MnWO4 (P2/c); DFT-PBEsol; a 4.733 angstrom; cell parameter along the b axis 5.713 angstrom; lattice constant c 4.982 angstrom; vs experiment: a = 4.824, b = 5.75, c = 4.99 Å (on the paper's own axes)
Hf1 Si4 Ti1 (No. 13), (001) facet, thickness t = 12.1 Å; DFT-PBE; vacuum work function 4.79 eV
Al1 Ga1 Hf2 (No. 65); MACE-MPA-0 (machine-learned potential); V/N 18.5 Å³/atom
Al1 Cu1 (No. 187), (11-20) facet, thickness t = 4.1 Å; DFT (LDA); D(E) averaged from about 0.2 eV below to about 0.2 eV above EF 0.436 states/eV per atom
Bi1 K1 Te2 (No. 166), substitutional arsenic impurity at the tellurium site, doped at 1 in 14, biaxially strained by -0.8% in the (0001) plane; DFT-PBE; substitutional energy 1.65 eV
Ge1 Si3 Ti4 (No. 69), neutral silicon vacancy (next to 2 Ge, 2 Si and 8 Ti), relative to the pure elements, supercell of 32 atoms; rev-vdW-DF2 (remark: doubtful: it includes the strain energy of another functional's geometry); ΔEf 1.98 eV
Co6 Ir1 (No. 12), (100) facet, thickness t = 8.2 Å; DFT-PBEsol; vacuum work function 4.79 eV
Pt1 S4 Sn1, nanosheet; DFT (r2SCAN); CBM depth below vacuum 4.88 eV
Mn1 Zn1 (No. 221), (110) facet, thickness t = 17.0 Å; WC (remark: not the ground state); theoretical VBM–CBM gap 0.00 eV
Si5C2Ge3 (Cm), Sb substituting for Ge (site 2 of 3), 1 in 9; PET-MAD-S 1.6 (machine-learned potential); substitutional energy 1.30 eV
wurtzite InP (P63mc), (10-10) surface, 14.2 Å film; HSE06@PBE; theoretical VBM–CBM gap 1.73 eV; vs experiment: InP (P63mc): band gap = 1.42 eV (nanostructure, 300 K, photoluminescence)
Cd6 In6 Mg3 Zn1 (No. 1); DFT-PBEsol; D(E) averaged from about 0.4 eV below to about 0.4 eV above EF 0.368 states/eV per atom
Au1 Cu3 Pb2 Zr3 (No. 189); optB88-vdW; ΔEf -0.12 eV atom⁻¹
wurtzite GaN (P63mc), (11-20) surface, 11.1 Å film; WC; ionization energy 5.87 eV; vs experiment: GaN (P63mc): ionisation energy = 7.5 eV (p-type; sum of electron affinity and band gap)
Al2 B9 Ge1 Sb12 (No. 8), pair in the close arrangement; DFT (r2SCAN) (remark: doubtful: it includes the strain energy of another functional's geometry); pairwise interaction energy ΔE_int (positive = repulsive) -0.821 eV
Fe3 Re1 (No. 194), (0001) facet, thickness t = 4.0 Å; DFT-PBE; D(E) averaged from about 0.2 eV below to about 0.2 eV above EF 1.296 states/eV per atom; DOS spin polarization near EF -0.42 %; maximum site-projected spin moment 0.918 μB